{"compound": "Sc6InGaAl4N12", "space_group": "P-1", "method": "PBEsol", "mean atomic volume [Å3/atom]": 10.2}
{"compound": "Mo", "space_group": "Im-3m", "method": "PBEsol", "mean atomic volume [Å3/atom]": 15.4, "measured": "volume = 15.59 Å³/atom (diffraction)"}
{"compound": "tetragonal ordered Zr0.25Ti0.75O2", "space_group": "I-42m", "method": "PET-OMAD-S (machine-learned potential)", "mean atomic volume [Å3/atom]": 10.1}
{"compound": "orthorhombic intermetallic AuCuSn2", "space_group": "Pnnm", "method": "PBE+D3", "mean atomic volume [Å3/atom]": 21.0}
{"compound": "In3Ga2As5", "space_group": "Cm", "method": "PBE", "mean atomic volume [Å3/atom]": 27.2}
{"compound": "Li4Cl3I", "space_group": "R-3m", "method": "PBE+D3(BJ)", "mean atomic volume [Å3/atom]": 18.4}
{"compound": "orthorhombic ordered MgCdSn0.5Si0.5O4", "space_group": "Imm2", "method": "PBEsol", "mean atomic volume [Å3/atom]": 11.7}
{"compound": "trigonal AlYO3 (aluminum yttrium oxide)", "space_group": "P3m1", "method": "SevenNet-0 (machine-learned potential)", "mean atomic volume [Å3/atom]": 12.8, "measured": "AlYO3 (P63/mmc): volume = 12.34 Å³/atom (diffraction)"}
{"compound": "rhombohedral ordered InAl0.5Ga0.5O3", "space_group": "R3", "method": "PBE", "mean atomic volume [Å3/atom]": 11.0}
{"compound": "orthorhombic Mg5ZnO6 (magnesium zinc oxide)", "space_group": "Cmmm", "method": "r2SCAN", "mean atomic volume [Å3/atom]": 9.3}
{"compound": "monoclinic Ge2InSbTe5", "space_group": "Cm", "method": "MACE-MPA-0 (machine-learned potential)", "mean atomic volume [Å3/atom]": 32.6}
{"compound": "monoclinic intermetallic CoFe", "space_group": "P2_1/m", "method": "PBE", "mean atomic volume [Å3/atom]": 11.5, "measured": "CoFe (Pm-3m): volume = 11.66 Å³/atom (diffraction)"}
{"compound": "rhombohedral InGaO3 (indium gallium oxide)", "space_group": "R-3", "method": "PBEsol", "mean atomic volume [Å3/atom]": 11.1, "measured": "InGaO3 (P63/mmc): volume = 11.42 Å³/atom (diffraction)"}
{"compound": "CdI2-type MgCl2", "method": "PET-MAD-S 1.6+D3(BJ) (machine-learned potential)", "mean atomic volume [Å3/atom]": 22.0, "measured": "volume = 22.68 Å³/atom (diffraction)"}
{"compound": "orthorhombic intermetallic PtAuSn8", "space_group": "C222", "method": "PBE", "mean atomic volume [Å3/atom]": 25.4}
{"compound": "orthorhombic SrEuSi2Ge2", "space_group": "Imm2", "method": "PBEsol", "mean atomic volume [Å3/atom]": 22.2}
{"compound": "HfZrSi2O8", "space_group": "P2", "method": "PBEsol", "mean atomic volume [Å3/atom]": 11.1}
{"compound": "MoO3-II", "method": "rev-vdW-DF2", "mean atomic volume [Å3/atom]": 12.8, "measured": "MoO3 (Pnma): volume = 12.69 Å³/atom (diffraction)"}
{"compound": "monoclinic Na3MnCAsO7", "space_group": "P2_1/m", "method": "PET-OMat-S (machine-learned potential)", "mean atomic volume [Å3/atom]": 13.2}
{"compound": "tetragonal ordered Ba0.5Ca0.5NbO3", "space_group": "P4mm", "method": "PBE", "mean atomic volume [Å3/atom]": 13.7}
{"compound": "monoclinic intermetallic TaW", "space_group": "C2/m", "method": "MACE-MPA-0 (machine-learned potential)", "mean atomic volume [Å3/atom]": 17.1}
{"compound": "rhombohedral SbAs", "space_group": "R3m", "method": "PET-OMat-S (machine-learned potential)", "mean atomic volume [Å3/atom]": 26.5, "measured": "SbAs (R-3m): volume = 25.35 Å³/atom (diffraction)"}
{"compound": "trigonal Ti2NbCN2", "space_group": "P-3m1", "method": "PBE", "mean atomic volume [Å3/atom]": 10.2}
{"compound": "orthorhombic SiCO4", "space_group": "C222_1", "method": "r2SCAN", "mean atomic volume [Å3/atom]": 10.1}
{"compound": "Pt2S2SeTe", "space_group": "Cm", "method": "LDA", "mean atomic volume [Å3/atom]": 19.0}
{"compound": "rhombohedral MoSTe", "space_group": "R3m", "method": "LDA", "mean atomic volume [Å3/atom]": 20.0}
{"compound": "rhombohedral Sb", "method": "AM05", "mean atomic volume [Å3/atom]": 30.8, "measured": "volume = 30.14 Å³/atom (diffraction)"}
{"compound": "monoclinic Be3ZnSTeSe2", "space_group": "Cm", "method": "PBEsol+D3(BJ)+U", "mean atomic volume [Å3/atom]": 18.1}
{"compound": "triclinic ordered Zr0.25Hf0.5Ti0.25O2", "space_group": "P-1", "method": "MACE-MPA-0 (machine-learned potential)", "mean atomic volume [Å3/atom]": 12.4}
{"compound": "Ag3Cd", "space_group": "Pnnm", "method": "PBEsol", "mean atomic volume [Å3/atom]": 17.3}
{"compound": "ilmenite-type LiTaO3", "method": "PBE", "mean atomic volume [Å3/atom]": 11.6, "measured": "LiTaO3 (R3c): volume = 10.57 Å³/atom (293 K, diffraction)"}
{"compound": "zinc-blende HgSe", "space_group": "F-43m", "method": "RPBE+D3", "mean atomic volume [Å3/atom]": 30.2, "measured": "volume = 27.98 Å³/atom (diffraction)"}